Calculated properties

Compound & Symmetry & System & Method & Remark & Result & lab value \\
\hline
Zr₂SnO₃ (zirconium tin oxide) & P6̄m2, no. 187 & - & PBEsol & - & volume 14 Å³ per atom & - \\
GaAlNAs & Pmm2 & +1.5% uniaxial strain along [100] & PW91 & doubtful & density of states within about 0.2 eV of the Fermi level 0.103 states/eV per atom & - \\
GaAlNP & P3m1, no. 156 & - & r2SCAN+rVV10 & - & bulk modulus 117 GPa & - \\
Ga3AlO6 & R3 & -3% biaxial strain in the (0001) plane & PBE0@PBE & - & computed band gap 5.9 eV & Al0.5Ga1.5O3 (alloy, monoclinic beta, C2/m): band gap 5.15 eV (film, XPS energy loss onset) \\
CsO & Immm & - & LDA & - & hole mass (harmonic mean over directions) 1.915 m_e & - \\
Ga₄AlAs₄Sb & Imm2, no. 44 & uniaxial [001] strain of -3.6%, laterally clamped & PET-MAD-S 1.6 (machine-learned potential) & - & energy relative to the unstrained cell 9.668 meV/atom; uniaxial stress, positive in tension -3.639 GPa & - \\
Cd₃S₂Se & C2, no. 5 & - & PBE+D3(BJ) & doubtful & shear modulus (Hill average) 19.22 GPa; Young's modulus (Hill average) 37.10 GPa; Poisson's ratio (Hill average) -0.035; longitudinal speed of sound in a polycrystal 2.482 km/s; transverse speed of sound in a polycrystal 1.784 km/s; elastic Debye temperature 205.0 K & - \\
ZrS2 & - & sheet & PBEsol & - & electron affinity 5.4 eV & - \\
W₃MoGe₂Si₆ & C2/m, no. 12 & - & r2SCAN & - & density of states within about 0.4 eV of the Fermi level 0.130 states/eV per atom & - \\
WC-type VN & P-6m2 & - & LDA & - & formation energy -1.6 eV per atom & VN (Fm-3m): formation enthalpy -52 kcal/mol, or -1.13 eV/atom (298 K) \\
Co & Fm-3m & - & PBEsol & - & elastic Debye temperature 538.8 K & Debye temperature 410 K (cubic) \\
GeSSe & - & sheet, -0.8% biaxial strain in its plane & HSE06 & doubtful: the step to a band edge, which was taken from another method's bands, may not hold here & computed smallest direct gap 1.434 eV & - \\
rhombohedral iron(III) fluoride & - & - & CHGNet 0.3.0 (machine-learned potential) & not the ground state & volume 14 Å³ per atom & volume 12.98 Å³/atom (diffraction) \\
Mo4S3Te5 & Cm & -3.6% uniaxial strain along [010] & LDA & - & electron effective mass 0.58 electron masses & - \\
KPrH2 & P-3m1 & - & MACE-MPA-0 (machine-learned potential) & - & formation energy -0.2 eV per atom & - \\
W₂Mo₂S₃Te₅ & Pm, no. 6 & - & LDA & - & computed band gap 0.7 eV & - \\
C14 Laves phase TiFe2 & P63/mmc & -3% biaxial strain in the (0001) plane & EAM (force field) & - & volume 13 Å³ per atom & unstrained TiFe2 (P63/mmc): volume 12.89 Å³/atom (diffraction) \\
monoclinic zirconium dioxide & - & - & PBE & doubtful & hole mass (harmonic mean over directions) 2.570 m_e & - \\
Co₂HfSi₂ (cobalt hafnium silicide) & I4/mmm, no. 139 & biaxial ε_∥ = +1.2%, (001) plane & LDA (VWN) & - & density of states within about 0.2 eV of the Fermi level 0.569 states/eV per atom & - \\
titanium monosilicide & Cmmm, no. 65 & biaxial ε_∥ = -0.5%, (010) plane & PBE & without LO-TO splitting & highest zone-center phonon 357 cm⁻¹ & - \\
Sr₂Hg₂CTe & P6̄, no. 174 & P = 1.5 GPa & PBE & - & density of states within about 0.4 eV of the Fermi level 0.292 states/eV per atom & - \\
Sr₂TiSnO₆ (strontium titanium tin oxide) & I4/m, no. 87 & +1.5% strain applied along the [001] axis & LDA & - & energy relative to the unstrained cell 2.214 meV/atom; uniaxial stress, positive in tension 3.781 GPa & - \\
Ni₂GeSi & Pmn2₁, no. 31 & - & PBEsol & - & density of states within about 0.2 eV of the Fermi level 0.311 states/eV per atom & - \\
manganese gallium nitride & Pm3̄m, no. 221 & ISPIN = 1 & PBEsol & - & density of states within about 0.4 eV of the Fermi level 1.386 states/eV per atom; energy relative to the ferromagnetic start 103.8 meV per Mn atom & - \\